Simulation summary

Li2YSbTe3Se (Pm) | rMGGAC | directionally averaged hole effective mass (harmonic mean): 0.345 m₀
ordered Mo0.5W0.5N (P-6m2) | LDA (remark: doubtful: it includes the strain energy of another functional's geometry) | formation energy per atom: -0.54 eV per atom
AgGa4AlSe8 (P-42m) | r2SCAN+SOC | directionally averaged hole effective mass (harmonic mean): 0.895 m₀
WMn2Ga (P4/mmm) | r2SCAN (remark: doubtful) | cell volume per atom: 14.3 A^3/atom
La4IrIn3 (Pmm2) | HSE12s | DOS near EF (about ±0.2 eV): 0.771 states/eV per atom
BaPt2Ga2 (I4/mmm) | PBEsol | calculated band gap: 0.00 eV
CsBiSeS (Cm) | HSE06 | calculated band gap: 1.67 eV
Co3PtN (Pm-3m), -2% biaxial strain in the (001) plane | HSE06 (remark: without LO-TO splitting) | top zone-centre optical mode: 731 cm^-1
zircon-type LuPO4 (I41/amd), -3% uniaxial strain along [001] | HSE06 | calculated band gap: 8.22 eV; vs measured: unstrained LuPO4 (I41/amd): optical gap 8.6 eV (host exciton creation energy)
ordered Cd0.25Hg0.75S (R3m), under an applied pressure of 0.5 GPa | r2SCAN | a: 4.174 Å | unit-cell parameter c: 40.82 Å | density ρ: 6.814 g/cm³ | avg. NN distance rNN: 2.552 Å
Mn4ZnSSeTe3 (Cm) | HSE06 (remark: not the ground state) | largest on-site spin moment: 4.628 μB
ordered NbAs0.25P0.75 (Pmm2) | PBEsol | DOS near EF (about ±0.2 eV): 0.130 states/eV per atom | isotropic shear modulus μ (Hill approximation): 112.0 GPa | Hill Young's modulus EH: 282.3 GPa | Hill-averaged Poisson ratio: 0.260 | polycrystalline longitudinal elastic wave velocity vl: 7.017 km/s | transverse sound velocity vt of the polycrystalline aggregate: 3.994 km/s
Zn2NiCu (P4/mmm) | rMS-RPBEl | formation energy per atom: -0.17 eV per atom
BiInO3 (Pna21), +1.5% biaxial strain in the (010) plane, other dimensions held | r2SCAN | frequency of the lowest Γ-point optical mode (negative values denote imaginary frequencies): 33.42 cm^-1
ordered MgTe0.75S0.25 (Cm) | evGW0@r2SCAN | calculated minimum direct band gap: 3.404 eV
ordered InAl0.5Ga0.5BAs3 (P1) | PBEsol (remark: doubtful: the gap is so narrow that the bands may be inverted) | average electron effective mass: 0.31 m₀
ordered Nb2CSe0.5S0.5Te (Cm) | TPSS | DOS near EF (about ±0.4 eV): 0.271 states/eV per atom
Fe3Rh4Ge (P4/mmm), under an applied pressure of 8 GPa | PBEsol+SOC | magnetic moment per atom: 1.47 μB per atom
Ba2SrLa3Ca6 (I4mm), +3% isotropic strain within the (110) plane | HISS | DOS near EF (about ±0.4 eV): 1.175 states/eV per atom | strain energy per atom: 5.663 meV/atom | average in-plane stress (tensile positive): 0.675 GPa
Pb3ZnS2Te2 (R3m) | PET-OMat-S (machine-learned potential) (remark: without LO-TO splitting) | top zone-centre optical mode: 258 cm^-1
Ti2AuNiAl2 (P-6m2) | LAK (remark: doubtful: it includes the strain energy of another functional's geometry) | formation energy per atom: -0.42 eV per atom
AlBN2 (Pmc21), +1% biaxial strain in the (001) plane | PBEsol on HSE06 bands + spin-orbit coupling | one-third of the trace of the electron mobility tensor at 300 K: 88.83 cm2/V·s | directionally averaged electron mobility in the plane of the applied strain at T = 300 K: 118.0 cm2/V·s | μe at 300 K (⊥ strained plane): 30.58 cm2/V·s | p-type carrier mobility at 300 K (orientational average): 45.46 cm2/V·s | 300 K average hole mobility in the plane of the applied strain: 57.66 cm2/V·s | out-of-plane hole mobility at 300 K (normal to the strain plane): 21.05 cm2/V·s
SnZn3SSe3 (Pmm2) | HSE06 | calculated band gap: 1.00 eV
MnFeZnAl3 (I4/mmm), same cell size and shape as MnFeAgAl3 | PBEsol+SOC | DOS near EF (about ±0.4 eV): 0.767 states/eV per atom | largest on-site spin moment: 1.945 μB | largest single-atom μ_orb (magnitude): 0.033 μB